With r2SCAN meta-GGA, we obtain for α-AlPO4 (-2.4% (11-20) biaxial strain) a volume of 12 Å³ per atom. Experiment gives unstrained AlPO4 (P3121) a volume of 12.86 Å³/atom (diffraction).
Calculations on willemite-II Si3N4 (space group I-43d) with PET-OMat-S (machine-learned potential) yield a volume of 10 Å³ per atom. Measurements on Si3N4 (P63/m) find a volume of 10.40 Å³/atom (295 K, diffraction).